At the r²SCAN level, wurtzite boron arsenide shows a mean lattice thermal conductivity at 300 K of 1069 W/(m K), a lattice thermal conductivity across the c axis at 300 K of 1154 W/(m K), a lattice thermal conductivity along the c axis at 300 K of 899.3 W/(m K) and a mean lattice thermal conductivity at 300 K with a single isotope of each element of 1234 W/(m K). When BAs (F-43m) is measured, the thermal conductivity is 1160 W/(m K) (295 K, time-domain thermoreflectance). When BAs (cubic, F-43m) is measured, the thermal conductivity is 1300 W/(m K). When BAs (zincblende, F-43m) is measured, the thermal conductivity is 11.4 W/(cm K).
At the GGA-PBEsol level, zinc blende cadmium sulfide (space group F-43m, #216) (under biaxial strain of +1% in the (111) plane) shows a mean lattice thermal conductivity at 300 K of 16.35 W/(m K), a lattice thermal conductivity across the c axis at 300 K of 16.52 W/(m K), a lattice thermal conductivity along the c axis at 300 K of 16.01 W/(m K) and a mean lattice thermal conductivity at 300 K with a single isotope of each element of 17.25 W/(m K). As measured, unstrained CdS (P63mc) has a thermal conductivity of 0.2 W/(cm K) (300 K). As measured, unstrained CdS (greenockite, P63mc) has a thermal conductivity of 14 W/(m K) (in the basal plane). As measured, unstrained CdS (phase not stated) has a thermal conductivity of 0.2 W/(cm K) (along c, 300 K, lattice part).
At the GGA-PBEsol level, stannite CZTSe shows a mean lattice thermal conductivity at 300 K of 7.951 W/(m K), a lattice thermal conductivity across the c axis at 300 K of 8.202 W/(m K), a lattice thermal conductivity along the c axis at 300 K of 7.450 W/(m K) and a mean lattice thermal conductivity at 300 K with a single isotope of each element of 8.073 W/(m K). When it is measured, the thermal conductivity is 3.2 W/(m K) (stannite, 298 K).
At the PET-OMat-S+D3(BJ) (machine-learned potential) level, beryllium oxide (space group F-43m, #216) (at 2 GPa) shows a mean lattice thermal conductivity at 300 K of 347.7 W/(m K) and a mean lattice thermal conductivity at 300 K with a single isotope of each element of 355.2 W/(m K). In experiments on BeO (P63mc) at ambient pressure, the thermal conductivity is 2.5 W/(cm K) (approximate).
According to PET-OMat-S (machine-learned potential), HfS2 (space group Fd-3m) has a mean lattice thermal conductivity at 300 K of 4.086 W/(m K) and a mean lattice thermal conductivity at 300 K with a single isotope of each element of 4.102 W/(m K).
At the r²SCAN level, Mg2ZnO3 (space group Pmmm) shows a mean lattice thermal conductivity at 300 K of 17.05 W/(m K) and a mean lattice thermal conductivity at 300 K with a single isotope of each element of 17.49 W/(m K).
At the PET-OMat-S (machine-learned potential) level, ordered In0.25Al0.75P0.75As0.25 (space group Amm2, #38) (at 1 GPa) shows a mean lattice thermal conductivity at 300 K of 23.36 W/(m K) and a mean lattice thermal conductivity at 300 K with a single isotope of each element of 23.39 W/(m K).
At the r²SCAN level, Cd3Hg2Zn2Te7 (space group R3m, #160) shows a mean lattice thermal conductivity at 300 K of 1.461 W/(m K), a lattice thermal conductivity across the c axis at 300 K of 1.597 W/(m K), a lattice thermal conductivity along the c axis at 300 K of 1.189 W/(m K) and a mean lattice thermal conductivity at 300 K with a single isotope of each element of 1.474 W/(m K).
According to PET-OMAD-S (machine-learned potential), half-Heusler TiCoSb (space group F-43m) has a mean lattice thermal conductivity at 300 K of 18.56 W/(m K) and a mean lattice thermal conductivity at 300 K with a single isotope of each element of 18.91 W/(m K). Experiment gives TiCoSb (F-43m) a thermal conductivity of 24 W/(m K) (polycrystal, 300 K, measured total).
At the PET-MAD-S 1.6 (machine-learned potential) level, cubic spinel Zn2GeO4 (space group Fd-3m) shows a mean lattice thermal conductivity at 300 K of 11.52 W/(m K) and a mean lattice thermal conductivity at 300 K with a single isotope of each element of 11.80 W/(m K).
According to GGA-PBEsol, zinc telluride (space group F-43m, #216) has a mean lattice thermal conductivity at 300 K of 22.41 W/(m K) and a mean lattice thermal conductivity at 300 K with a single isotope of each element of 23.71 W/(m K). Measurements on it find a thermal conductivity of 0.18 W/(cm K) (300 K, lattice part).
At the PET-OMAD-S+D3(BJ) (machine-learned potential) level, zinc-blende InSb (space group F-43m) shows a mean lattice thermal conductivity at 300 K of 13.80 W/(m K) and a mean lattice thermal conductivity at 300 K with a single isotope of each element of 13.90 W/(m K). In experiments on it, the thermal conductivity is 0.16 W/(cm K) (300 K, lattice part, n-type).
At the r²SCAN level, Mg2ZnN2 (space group I4/mmm, #139) (uniaxial [100] strain of -2%) shows a mean lattice thermal conductivity at 300 K of 19.30 W/(m K), a lattice thermal conductivity across the c axis at 300 K of 18.41 W/(m K), a lattice thermal conductivity along the c axis at 300 K of 21.08 W/(m K) and a mean lattice thermal conductivity at 300 K with a single isotope of each element of 20.75 W/(m K).
According to r²SCAN, ordered Al0.5Ga0.5P (space group P-4m2, #115) (3/3 superlattice) has a mean lattice thermal conductivity at 300 K of 44.81 W/(m K), a lattice thermal conductivity across the c axis at 300 K of 51.60 W/(m K), a lattice thermal conductivity along the c axis at 300 K of 31.22 W/(m K) and a mean lattice thermal conductivity at 300 K with a single isotope of each element of 46.16 W/(m K).
According to PET-OMat-S (machine-learned potential), AlPS4 (space group I-4) (+0.5% biaxial strain in the (001) plane) has a mean lattice thermal conductivity at 300 K of 7.352 W/(m K), a lattice thermal conductivity across the c axis at 300 K of 7.308 W/(m K), a lattice thermal conductivity along the c axis at 300 K of 7.440 W/(m K) and a mean lattice thermal conductivity at 300 K with a single isotope of each element of 7.405 W/(m K).
According to PET-OMAD-S (machine-learned potential), akimotoite (MgSiO3) (space group R-3) has a mean lattice thermal conductivity at 300 K of 21.91 W/(m K), a lattice thermal conductivity across the c axis at 300 K of 24.02 W/(m K), a lattice thermal conductivity along the c axis at 300 K of 17.69 W/(m K) and a mean lattice thermal conductivity at 300 K with a single isotope of each element of 22.31 W/(m K). In the lab, MgSiO3 (enstatite, Pbca) shows a thermal conductivity of 4.5 W/(m K) (298 K, average of literature measurements, mostly 20-35 C), a thermal conductivity of 4.34 W/(m K) (293 K) and a thermal conductivity of 4.47 W/(m K) (293 K).
According to PET-OMat-S+D3(BJ) (machine-learned potential), silicon carbide (space group Imm2, #44) has a mean lattice thermal conductivity at 300 K of 242.6 W/(m K) and a mean lattice thermal conductivity at 300 K with a single isotope of each element of 261.4 W/(m K). In the lab, SiC (hexagonal (listed as wurtzite), P63mc) shows a thermal conductivity of 4.9 W/(cm K).
According to PET-OMAD-S (machine-learned potential), ZrSnO4 (space group C2/c, #15) has a mean lattice thermal conductivity at 300 K of 6.411 W/(m K) and a mean lattice thermal conductivity at 300 K with a single isotope of each element of 6.461 W/(m K).
According to r²SCAN, ordered LiTa0.5Nb0.5O2 (space group P-3m1, #164) (2/2 superlattice) has a mean lattice thermal conductivity at 300 K of 19.97 W/(m K), a lattice thermal conductivity across the c axis at 300 K of 28.22 W/(m K), a lattice thermal conductivity along the c axis at 300 K of 3.465 W/(m K) and a mean lattice thermal conductivity at 300 K with a single isotope of each element of 20.22 W/(m K).
According to PET-MAD-S 1.6 (machine-learned potential), Al2AsSb (space group I-42d) (+1.2% biaxial strain in the (001) plane) has a mean lattice thermal conductivity at 300 K of 30.75 W/(m K), a lattice thermal conductivity across the c axis at 300 K of 31.80 W/(m K), a lattice thermal conductivity along the c axis at 300 K of 28.67 W/(m K) and a mean lattice thermal conductivity at 300 K with a single isotope of each element of 31.31 W/(m K).
At the PET-MAD-S 1.6+D3(BJ) (machine-learned potential) level, A-type lanthanum oxide (under +1.2% shear between [0001] and [11-20]) shows a mean lattice thermal conductivity at 300 K of 3.695 W/(m K), a lattice thermal conductivity across the c axis at 300 K of 3.952 W/(m K), a lattice thermal conductivity along the c axis at 300 K of 3.183 W/(m K) and a mean lattice thermal conductivity at 300 K with a single isotope of each element of 3.697 W/(m K).
At the GGA-PBEsol level, wurtzite aluminum nitride (space group P63mc, #186) shows a mean lattice thermal conductivity at 300 K of 309.0 W/(m K), a lattice thermal conductivity across the c axis at 300 K of 319.3 W/(m K), a lattice thermal conductivity along the c axis at 300 K of 288.4 W/(m K) and a mean lattice thermal conductivity at 300 K with a single isotope of each element of 309.4 W/(m K). Measurements on AlN (P63mc) find a thermal conductivity of 170 W/(m K) (manufacturer's data), a thermal conductivity of 285 W/(m K) (295 K) and a thermal conductivity of 260 W/(m K) (substrate ceramic).
According to PET-OMat-S (machine-learned potential), half-Heusler ScAuSn has a mean lattice thermal conductivity at 300 K of 8.084 W/(m K) and a mean lattice thermal conductivity at 300 K with a single isotope of each element of 8.141 W/(m K). In the lab, it shows a thermal conductivity of 11 W/(m K) (polycrystal, 295 K, less the electrons' part, flash diffusivity with Dulong-Petit heat capacity).
According to r²SCAN, BeZn2SSe2 (space group Imm2, #44) has a mean lattice thermal conductivity at 300 K of 15.44 W/(m K) and a mean lattice thermal conductivity at 300 K with a single isotope of each element of 16.18 W/(m K).
According to PET-OMat-S (machine-learned potential), GaAl2Sb3 (space group C2221) has a mean lattice thermal conductivity at 300 K of 26.23 W/(m K) and a mean lattice thermal conductivity at 300 K with a single isotope of each element of 26.61 W/(m K).
At the PET-OMAD-S (machine-learned potential) level, Ba2AuAs (space group Fm-3m, #225) shows a mean lattice thermal conductivity at 300 K of 0.734 W/(m K) and a mean lattice thermal conductivity at 300 K with a single isotope of each element of 0.735 W/(m K).
At the PET-OMAD-S (machine-learned potential) level, RbCuO2 (space group Cmcm) shows a mean lattice thermal conductivity at 300 K of 4.149 W/(m K) and a mean lattice thermal conductivity at 300 K with a single isotope of each element of 4.193 W/(m K).
At the PET-MAD-S 1.6+D3(BJ) (machine-learned potential) level, beryllium selenide (space group P4/nmm, #129) shows a mean lattice thermal conductivity at 300 K of 30.62 W/(m K), a lattice thermal conductivity across the c axis at 300 K of 45.20 W/(m K), a lattice thermal conductivity along the c axis at 300 K of 1.446 W/(m K) and a mean lattice thermal conductivity at 300 K with a single isotope of each element of 33.70 W/(m K).
At the PET-OMAD-S (machine-learned potential) level, ordered Mg0.75Zn0.25S (space group R-3m, #166) shows a mean lattice thermal conductivity at 300 K of 2.314 W/(m K), a lattice thermal conductivity across the c axis at 300 K of 2.403 W/(m K), a lattice thermal conductivity along the c axis at 300 K of 2.134 W/(m K) and a mean lattice thermal conductivity at 300 K with a single isotope of each element of 2.329 W/(m K).
According to r²SCAN, chalcopyrite zinc silicon phosphide (space group I-42d, #122) (uniaxial [100] strain of -0.8%) has a mean lattice thermal conductivity at 300 K of 27.61 W/(m K), a lattice thermal conductivity across the c axis at 300 K of 26.66 W/(m K), a lattice thermal conductivity along the c axis at 300 K of 29.51 W/(m K) and a mean lattice thermal conductivity at 300 K with a single isotope of each element of 28.67 W/(m K).
At the r²SCAN level, LiBaAs (space group P63/mmc) shows a mean lattice thermal conductivity at 300 K of 2.558 W/(m K), a lattice thermal conductivity across the c axis at 300 K of 2.578 W/(m K), a lattice thermal conductivity along the c axis at 300 K of 2.520 W/(m K) and a mean lattice thermal conductivity at 300 K with a single isotope of each element of 2.579 W/(m K).
According to PET-OMat-S (machine-learned potential), magnesite (magnesium carbonate) (space group R-3c, #167) (under biaxial strain of +0.75% in the (0001) plane) has a mean lattice thermal conductivity at 300 K of 13.40 W/(m K), a lattice thermal conductivity across the c axis at 300 K of 13.77 W/(m K), a lattice thermal conductivity along the c axis at 300 K of 12.66 W/(m K) and a mean lattice thermal conductivity at 300 K with a single isotope of each element of 13.72 W/(m K). In experiments on MgCO3 (R-3c), the thermal conductivity is 7.95 W/(m K) (polycrystal, 99% dense, 308 K, measured on a machined disk). In experiments on unstrained MgCO3 (magnesite, R-3c), the thermal conductivity is 5.83 W/(m K) (polycrystal, 298 K, average over crystal orientations) and the thermal conductivity is 5.83 W/(m K).